First-principles data

Compound; Symmetry; Functional; Density of states within about 0.4 eV of the Fermi level [states/eV per atom]; Spin polarisation near the Fermi level [%]; Largest spin moment on one atom [μB]; experimental value
Co2B; I4/mcm, #140; DFT-LDA; 1.019; -54.80; 1.111; ordered moment = 0.76 μB (tetragonal I4/mcm, for Co, magnetization)